DFT results

InO (I4/mmm) by PBEsol on HSE06 bands + SOC -> electron mobility at 300 K (mean over directions) 719.1 cm²/(V s), electron mobility at 300 K (in the basal plane) 488.8 cm²/(V s), electron mobility at 300 K (along c) 1180 cm²/(V s), electron mobility at 300 K (in the strained plane, on average) 488.8 cm²/(V s), electron mobility at 300 K (normal to the strained plane) 1180 cm²/(V s), hole mobility at 300 K (mean over directions) 83.67 cm²/(V s)
trigonal InGaP2 (P3m1), P = 1.5 GPa by PBEsol on HSE06 bands + SOC -> electron mobility at 300 K (mean over directions) 2106 cm²/(V s), electron mobility at 300 K (in the basal plane) 2357 cm²/(V s), electron mobility at 300 K (along c) 1604 cm²/(V s), hole mobility at 300 K (mean over directions) 189.6 cm²/(V s), hole mobility at 300 K (in the basal plane) 224.6 cm²/(V s), hole mobility at 300 K (along c) 119.4 cm²/(V s) [measured: Ga0.5In0.5P (alloy, F-43m): electron mobility 3000 cm²/(V s) (2e+15 carriers per cm³, 300 K, undoped, n-type), hole mobility 40 cm²/(V s) (1e+18 carriers per cm³, 300 K, p-type, Zn-doped)]
SiC (P-6m2), -2% uniaxial strain along [0001] by PBEsol on HSE06 bands + SOC -> electron mobility at 300 K (mean over directions) 270.6 cm²/(V s), electron mobility at 300 K (along the stress) 99.86 cm²/(V s), electron mobility at 300 K (across the stress, on average) 356.0 cm²/(V s), hole mobility at 300 K (mean over directions) 70.59 cm²/(V s), hole mobility at 300 K (along the stress) 35.89 cm²/(V s), hole mobility at 300 K (across the stress, on average) 87.94 cm²/(V s) [measured: unstrained SiC (4H): electron mobility 1000 cm²/(V s) (bulk mobility, upper value); unstrained SiC (6-layer polytype, P63mc): hole mobility 90 cm²/(V s) (300 K, handbook's upper value for pure samples)]
wurtzite InP (P63mc), -1.6% biaxial strain in the (11-20) plane by PBEsol on HSE06 bands + SOC -> electron mobility at 300 K (mean over directions) 3386 cm²/(V s), electron mobility at 300 K (in the strained plane, on average) 3409 cm²/(V s), electron mobility at 300 K (normal to the strained plane) 3339 cm²/(V s), hole mobility at 300 K (mean over directions) 237.8 cm²/(V s), hole mobility at 300 K (in the strained plane, on average) 293.3 cm²/(V s), hole mobility at 300 K (normal to the strained plane) 126.8 cm²/(V s) [measured: unstrained InP (phase not stated): electron mobility 4600 cm²/(V s) (single crystal, 298 K, typical bulk value); unstrained InP (zincblende, F-43m): hole mobility 0.015 m²/(V s), or 150 cm²/(V s) (298 K)]
tetragonal GaAlN2 (P4/nmm), under biaxial strain of +1.6% in the (001) plane by PBEsol on HSE06 bands + SOC -> electron mobility at 300 K (mean over directions) 559.3 cm²/(V s), electron mobility at 300 K (in the strained plane, on average) 679.0 cm²/(V s), electron mobility at 300 K (normal to the strained plane) 319.9 cm²/(V s), hole mobility at 300 K (mean over directions) 108.7 cm²/(V s), hole mobility at 300 K (in the strained plane, on average) 104.4 cm²/(V s), hole mobility at 300 K (normal to the strained plane) 117.2 cm²/(V s) [measured: Al0.5Ga0.5N (alloy, P63mc): electron mobility 74 cm²/(V s) (film, 4.4e+18 carriers per cm³, n-type, Si-In co-doped); Al0.5Ga0.5N (alloy, wurtzite, P63mc): hole mobility 2.7 cm²/(V s) (film, 2.2e+17 carriers per cm³, p-type, Mg-doped, on AlN/sapphire template)]
tetragonal InGaAl2N4 (I-42m) by PBEsol on HSE06 bands + SOC -> electron mobility at 300 K (mean over directions) 909.3 cm²/(V s), electron mobility at 300 K (in the basal plane) 951.2 cm²/(V s), electron mobility at 300 K (along c) 825.7 cm²/(V s), electron mobility at 300 K (in the strained plane, on average) 951.2 cm²/(V s), electron mobility at 300 K (normal to the strained plane) 825.7 cm²/(V s), hole mobility at 300 K (mean over directions) 58.93 cm²/(V s)
rhombohedral gallium(II) sulfide (GaS) (R-3m), shear strain of +2.25% between the [1-100] and [0001] directions by PBEsol on HSE06 bands + SOC -> electron mobility at 300 K (mean over directions) 77.45 cm²/(V s), hole mobility at 300 K (mean over directions) 67.96 cm²/(V s) [measured: unstrained GaS (P63/mmc): electron mobility 12 cm²/(V s) (Hall mobility), hole mobility 80 cm²/(V s) (295 K)]
rock salt magnesium oxide, -2% axial strain in the [001] direction by PBEsol on HSE06 bands + SOC -> electron mobility at 300 K (mean over directions) 297.6 cm²/(V s), electron mobility at 300 K (along the stress) 295.6 cm²/(V s), electron mobility at 300 K (across the stress, on average) 298.6 cm²/(V s) [measured: unstrained MgO (rocksalt, Fm-3m): electron mobility 10 cm²/(V s) (300 K, Hall mobility)]
zinc-blende AlP (F-43m), -0.8% biaxial strain in the (111) plane by PBEsol on HSE06 bands + SOC -> electron mobility at 300 K (mean over directions) 571.0 cm²/(V s), electron mobility at 300 K (in the strained plane, on average) 550.6 cm²/(V s), electron mobility at 300 K (normal to the strained plane) 611.7 cm²/(V s), hole mobility at 300 K (mean over directions) 131.4 cm²/(V s), hole mobility at 300 K (in the strained plane, on average) 170.5 cm²/(V s), hole mobility at 300 K (normal to the strained plane) 53.24 cm²/(V s) [measured: unstrained AlP (F-43m): electron mobility 80 cm²/(V s) (295 K, Hall mobility)]
trigonal Li3YAs2 (P-3m1) by PBEsol on HSE06 bands + SOC -> electron mobility at 300 K (mean over directions) 143.4 cm²/(V s), electron mobility at 300 K (in the basal plane) 157.5 cm²/(V s), electron mobility at 300 K (along c) 115.2 cm²/(V s), hole mobility at 300 K (mean over directions) 172.5 cm²/(V s), hole mobility at 300 K (in the basal plane) 99.13 cm²/(V s), hole mobility at 300 K (along c) 319.3 cm²/(V s)
zinc blende cadmium telluride (F-43m), under biaxial strain of +2% in the (111) plane by PBEsol on HSE06 bands + SOC -> electron mobility at 300 K (mean over directions) 1146 cm²/(V s), electron mobility at 300 K (in the strained plane, on average) 1147 cm²/(V s), electron mobility at 300 K (normal to the strained plane) 1144 cm²/(V s), hole mobility at 300 K (mean over directions) 122.5 cm²/(V s), hole mobility at 300 K (in the strained plane, on average) 79.19 cm²/(V s), hole mobility at 300 K (normal to the strained plane) 209.3 cm²/(V s) [measured: unstrained CdTe (F-43m): electron mobility 1050 cm²/(V s) (300 K, low field); unstrained CdTe (zinc blende, F-43m): hole mobility 100 cm²/(V s) (approximate)]
tetragonal ZnIn2GeN4 (I-42m) by PBEsol on HSE06 bands + SOC -> electron mobility at 300 K (mean over directions) 1498 cm²/(V s), electron mobility at 300 K (in the basal plane) 1499 cm²/(V s), electron mobility at 300 K (along c) 1497 cm²/(V s), hole mobility at 300 K (mean over directions) 55.32 cm²/(V s), hole mobility at 300 K (in the basal plane) 54.36 cm²/(V s), hole mobility at 300 K (along c) 57.25 cm²/(V s)
tetragonal zinc oxide (ZnO) (I4cm) by PBEsol on HSE06 bands + SOC -> electron mobility at 300 K (mean over directions) 206.4 cm²/(V s), electron mobility at 300 K (in the basal plane) 216.3 cm²/(V s), electron mobility at 300 K (along c) 186.7 cm²/(V s), electron mobility at 300 K (in the strained plane, on average) 201.5 cm²/(V s), electron mobility at 300 K (normal to the strained plane) 216.3 cm²/(V s) [measured: ZnO (P63mc): electron mobility 150 cm²/(V s) (in the basal plane); ZnO (adamantine, P63mc): electron mobility 200 cm²/(V s) (300 K, Hall mobility); ZnO (wurtzite, P63mc): electron mobility 170 cm²/(V s) (single crystal, along c, 300 K, Hall mobility)]
CaMgS2 (P4/mmm) by PBEsol on HSE06 bands + SOC -> electron mobility at 300 K (mean over directions) 71.13 cm²/(V s), electron mobility at 300 K (in the basal plane) 67.13 cm²/(V s), electron mobility at 300 K (along c) 79.14 cm²/(V s)
tetragonal tantalum nitride (TaN) (I41md), under biaxial strain of +0.8% in the (001) plane by PBEsol on HSE06 bands + SOC -> electron mobility at 300 K (mean over directions) 505.0 cm²/(V s), electron mobility at 300 K (in the strained plane, on average) 506.8 cm²/(V s), electron mobility at 300 K (normal to the strained plane) 501.4 cm²/(V s), hole mobility at 300 K (mean over directions) 4263 cm²/(V s), hole mobility at 300 K (in the strained plane, on average) 5164 cm²/(V s), hole mobility at 300 K (normal to the strained plane) 2462 cm²/(V s)
TiSi2C3 (P3m1) by PBEsol on HSE06 bands + SOC (remark: doubtful) -> electron mobility at 300 K (mean over directions) 120.7 cm²/(V s), electron mobility at 300 K (in the basal plane) 180.3 cm²/(V s), electron mobility at 300 K (along c) 1.516 cm²/(V s), electron mobility at 300 K (across the stress, on average) 180.3 cm²/(V s)
monoclinic Sc2InAlN4 (P2/m), +1.2% axial strain in the [100] direction by PBEsol on HSE06 bands + SOC -> electron mobility at 300 K (mean over directions) 140.9 cm²/(V s), electron mobility at 300 K (along the stress) 105.7 cm²/(V s), electron mobility at 300 K (across the stress, on average) 158.4 cm²/(V s), hole mobility at 300 K (mean over directions) 81.82 cm²/(V s), hole mobility at 300 K (along the stress) 61.70 cm²/(V s), hole mobility at 300 K (across the stress, on average) 91.89 cm²/(V s)
Al2PBi (I-42d) by PBEsol on HSE06 bands + SOC (remark: doubtful) -> electron mobility at 300 K (mean over directions) 465.7 cm²/(V s), electron mobility at 300 K (in the basal plane) 606.1 cm²/(V s), electron mobility at 300 K (along c) 185.0 cm²/(V s), electron mobility at 300 K (along the stress) 185.0 cm²/(V s), electron mobility at 300 K (across the stress, on average) 606.1 cm²/(V s), hole mobility at 300 K (mean over directions) 297.1 cm²/(V s)
Sn3P4 (P-43m) by PBEsol on HSE06 bands + SOC -> electron mobility at 300 K (mean over directions) 210.2 cm²/(V s), hole mobility at 300 K (mean over directions) 55.37 cm²/(V s)
GaAl2N3 (P3m1), -1% uniaxial strain along [0001] by PBEsol on HSE06 bands + SOC -> electron mobility at 300 K (mean over directions) 515.3 cm²/(V s), electron mobility at 300 K (along the stress) 504.9 cm²/(V s), electron mobility at 300 K (across the stress, on average) 520.4 cm²/(V s), hole mobility at 300 K (mean over directions) 34.53 cm²/(V s), hole mobility at 300 K (along the stress) 3.016 cm²/(V s), hole mobility at 300 K (across the stress, on average) 50.29 cm²/(V s)
zinc blende aluminum nitride, under biaxial strain of -1% in the (001) plane by PBEsol on HSE06 bands + SOC -> electron mobility at 300 K (mean over directions) 673.7 cm²/(V s), electron mobility at 300 K (in the strained plane, on average) 634.3 cm²/(V s), electron mobility at 300 K (normal to the strained plane) 752.5 cm²/(V s), hole mobility at 300 K (mean over directions) 35.19 cm²/(V s), hole mobility at 300 K (in the strained plane, on average) 39.28 cm²/(V s), hole mobility at 300 K (normal to the strained plane) 27.00 cm²/(V s) [measured: unstrained AlN (P63mc): electron mobility 426 cm²/(V s), hole mobility 14 cm²/(V s) (298 K)]
rhombohedral CdAlAsSe (R3m), under biaxial strain of -1% in the (0001) plane by PBEsol on HSE06 bands + SOC -> electron mobility at 300 K (mean over directions) 1208 cm²/(V s), electron mobility at 300 K (in the strained plane, on average) 1128 cm²/(V s), electron mobility at 300 K (normal to the strained plane) 1368 cm²/(V s), hole mobility at 300 K (mean over directions) 156.0 cm²/(V s), hole mobility at 300 K (in the strained plane, on average) 200.3 cm²/(V s), hole mobility at 300 K (normal to the strained plane) 67.40 cm²/(V s)
WZ aluminum arsenide by PBEsol on HSE06 bands + SOC -> electron mobility at 300 K (mean over directions) 229.3 cm²/(V s), electron mobility at 300 K (in the basal plane) 195.1 cm²/(V s), electron mobility at 300 K (along c) 297.8 cm²/(V s), electron mobility at 300 K (along the stress) 297.8 cm²/(V s), electron mobility at 300 K (across the stress, on average) 195.1 cm²/(V s), hole mobility at 300 K (mean over directions) 249.3 cm²/(V s) [measured: AlAs (cubic, F-43m): electron mobility 180 cm²/(V s) (300 K); AlAs (zincblende, F-43m): electron mobility 294 cm²/(V s) (300 K, drift mobility), hole mobility 100 cm²/(V s)]
monoclinic BaP3 (C2/m) by PBEsol on HSE06 bands + SOC -> electron mobility at 300 K (mean over directions) 70.63 cm²/(V s), electron mobility at 300 K (in the strained plane, on average) 86.64 cm²/(V s), electron mobility at 300 K (normal to the strained plane) 38.62 cm²/(V s), hole mobility at 300 K (mean over directions) 18.88 cm²/(V s), hole mobility at 300 K (in the strained plane, on average) 24.87 cm²/(V s), hole mobility at 300 K (normal to the strained plane) 6.898 cm²/(V s)
Sc3InN4 (P4/mmm), +1.5% uniaxial strain along [001] by PBEsol on HSE06 bands + SOC -> electron mobility at 300 K (mean over directions) 366.4 cm²/(V s), electron mobility at 300 K (across the stress, on average) 549.5 cm²/(V s), hole mobility at 300 K (mean over directions) 159.9 cm²/(V s), hole mobility at 300 K (across the stress, on average) 232.2 cm²/(V s)
tetragonal GaAl2P3 (I-4m2) by PBEsol on HSE06 bands + SOC -> electron mobility at 300 K (mean over directions) 437.0 cm²/(V s), electron mobility at 300 K (in the basal plane) 411.4 cm²/(V s), electron mobility at 300 K (along c) 488.3 cm²/(V s), electron mobility at 300 K (along the stress) 488.3 cm²/(V s), electron mobility at 300 K (across the stress, on average) 411.4 cm²/(V s), hole mobility at 300 K (mean over directions) 135.8 cm²/(V s)
GeSi3 (P-4m2) by PBEsol on HSE06 bands + SOC (remark: doubtful) -> electron mobility at 300 K (mean over directions) 1909 cm²/(V s), electron mobility at 300 K (in the basal plane) 1213 cm²/(V s), electron mobility at 300 K (along c) 3302 cm²/(V s), hole mobility at 300 K (mean over directions) 978.4 cm²/(V s), hole mobility at 300 K (in the basal plane) 984.5 cm²/(V s), hole mobility at 300 K (along c) 966.4 cm²/(V s)
tetragonal magnesium germanium phosphide (MgGeP2) (P-4m2), -1.5% axial strain in the [100] direction by PBEsol on HSE06 bands + SOC -> electron mobility at 300 K (mean over directions) 1082 cm²/(V s), electron mobility at 300 K (along the stress) 649.6 cm²/(V s), electron mobility at 300 K (across the stress, on average) 1298 cm²/(V s), hole mobility at 300 K (mean over directions) 72.54 cm²/(V s), hole mobility at 300 K (along the stress) 177.0 cm²/(V s), hole mobility at 300 K (across the stress, on average) 20.32 cm²/(V s)
rhombohedral ScGaAl2N4 (R3m) by PBEsol on HSE06 bands + SOC -> electron mobility at 300 K (mean over directions) 10.89 cm²/(V s), electron mobility at 300 K (in the basal plane) 11.01 cm²/(V s), electron mobility at 300 K (along c) 10.65 cm²/(V s), electron mobility at 300 K (in the strained plane, on average) 11.01 cm²/(V s), electron mobility at 300 K (normal to the strained plane) 10.65 cm²/(V s), hole mobility at 300 K (mean over directions) 22.54 cm²/(V s)
rhombohedral Al2AsSb (R3m), +2% axial strain in the [0001] direction by PBEsol on HSE06 bands + SOC -> electron mobility at 300 K (mean over directions) 3156 cm²/(V s), electron mobility at 300 K (along the stress) 2906 cm²/(V s), electron mobility at 300 K (across the stress, on average) 3281 cm²/(V s), hole mobility at 300 K (mean over directions) 621.0 cm²/(V s), hole mobility at 300 K (along the stress) 118.5 cm²/(V s), hole mobility at 300 K (across the stress, on average) 872.2 cm²/(V s)
trigonal InAl2P2As (P3m1) by PBEsol on HSE06 bands + SOC -> electron mobility at 300 K (mean over directions) 313.7 cm²/(V s), electron mobility at 300 K (in the basal plane) 327.1 cm²/(V s), electron mobility at 300 K (along c) 287.0 cm²/(V s), hole mobility at 300 K (mean over directions) 185.4 cm²/(V s), hole mobility at 300 K (in the basal plane) 247.9 cm²/(V s), hole mobility at 300 K (along c) 60.29 cm²/(V s)
trigonal BTe (P-3m1) by PBEsol on HSE06 bands + SOC -> electron mobility at 300 K (mean over directions) 117.0 cm²/(V s), electron mobility at 300 K (in the basal plane) 137.8 cm²/(V s), electron mobility at 300 K (along c) 75.53 cm²/(V s), hole mobility at 300 K (along c) 62.42 cm²/(V s)